First-principles data

compound & space group & system & theory & remark & result & experiment \\
\hline
As2 Ge2 S1 Te4 & Cm & - & PET-OMAD-S (machine-learned potential) & - & volume 26.1 Å³/atom & - \\
Ge3Si & R3m & - & GFN1-xTB (tight binding) & - & volume 23.7 Å³/atom & - \\
N3 Nb2 Zr2 & I4/mmm & +3.6% axial strain in the [110] direction & LDA & - & density of states within about 0.2 eV of the Fermi level 0.470 states/eV per atom & - \\
Ca1 Mn2 O6 Sr1 & P4/mmm & - & PBE+rVV10L & not the ground state; doubtful & density of states within about 0.2 eV of the Fermi level 0.188 states/eV per atom; spin polarisation near the Fermi level 92.99 % & - \\
As2 Ge2 Te5 & P-3m1 & (0001) plane strained biaxially by +2.4%, remaining dimensions unchanged & rVV10 & - & mean distance to the nearest neighbour 2.999 Å; shortest distance from Te to its first shell of neighbours 2.926 Å; longest distance from Te to its first shell of neighbours 3.135 Å & - \\
Lu1 O8 Sc1 Ta2 & P2 & - & r2SCAN & doubtful & hole mass (harmonic mean over directions) 3.175 m_e & - \\
trigonal tellurium & P3121 & - & r²SCAN+rVV10 & without LO-TO splitting & top optical phonon 137 cm-1 & highest zone-centre phonon 140 cm⁻¹ (trigonal, 300 K, Raman scattering) \\
Au3 Bi2 K3 & P-6m2 & - & r²SCAN+D3(BJ) & - & energy of formation -0.07 eV/atom & - \\
hafnium trisulphide & P21/m & - & PET-OMat-S+D3(BJ) (machine-learned potential) & - & shear modulus (Hill average) 26.58 GPa; Young's modulus (Hill average) 66.22 GPa; Poisson's ratio (Hill average) 0.246 & - \\
barium yttrium tantalate & P4/mmm & -1% axial strain in the [110] direction & PBEsol & - & mean electron mass 0.61 m_e & - \\
Mg2ZnPAs & P3m1 & - & PET-OMAD-S (machine-learned potential) & - & shear modulus (Hill average) 31.38 GPa; Young's modulus (Hill average) 81.03 GPa; elastic constant C11 121.6 GPa; elastic constant C12 51.53 GPa; elastic constant C13 35.12 GPa; elastic constant C33 101.3 GPa & - \\
Hg5 S3 Se1 Te1 & R3m & in the Cd5S3SeTe lattice & PBEsol & - & mean distance to the nearest neighbour 2.573 Å; mean distance from the Hg site to its 4 nearest neighbours 2.609 Å & - \\
Hf1 N6 Zr5 & Cm & (001) in-plane biaxial strain of -0.8% & PBEsol & - & density of states within about 0.4 eV of the Fermi level 0.253 states/eV per atom; energy relative to the unstrained cell 2.609 meV/atom; mean in-plane stress, positive in tension -4.379 GPa & - \\
Cu3 Si1 & Pm-3m & - & PBE & - & density of states within about 0.2 eV of the Fermi level 0.301 states/eV per atom & - \\
Al2 Ba3 Si2 & Immm & - & r2SCAN & - & volume 31.6 Å³/atom & volume 29.86 Å³/atom (diffraction) \\
Al2 In1 N4 Y1 & P2/m & - & PBEsol & - & energy of formation -0.97 eV/atom & - \\